Computed values

## V₅F₁₈ (#162)
r2SCAN+U results
E_form: -3.0 eV atom⁻¹

## NaI (#225)
GGA-PBE results
E_form: -1.3 eV atom⁻¹
experimental value: formation enthalpy -287.7 kJ/mol (compiled standard enthalpy)

## β-LiFePO₄
r2SCAN+U+rVV10 results
E_form: -2.3 eV atom⁻¹
experimental value: LiFePO4 (Pnma): formation enthalpy -1616 kJ/mol (high-temperature drop calorimetry)

## Fe₄B₆O₁₃ (#186)
r2SCAN+U results
E_form: -2.1 eV atom⁻¹

## GdMgTl2 (Fm-3m)
LDA results
E_form: -0.4 eV atom⁻¹

## CsB₂F₇ (#113)
GGA-PBE results
E_form: -2.9 eV atom⁻¹

## CoSeCl (P-3m1)
r2SCAN+rVV10 results
E_form: -0.6 eV atom⁻¹

## Rb₂BaCr₂O₈ (#166)
r2SCAN+rVV10 results
E_form: -2.4 eV atom⁻¹

## LaFeO₄ (#36)
GGA-PBE results
E_form: -2.1 eV atom⁻¹

## YRh6SnB2 (Fm-3m)
r²SCAN results
E_form: -0.6 eV atom⁻¹

## CmBO₃ (#14)
r2SCAN+rVV10 results
E_form: -3.2 eV atom⁻¹

## Sr₃LaP₃ (#161)
r²SCAN results
E_form: -1.4 eV atom⁻¹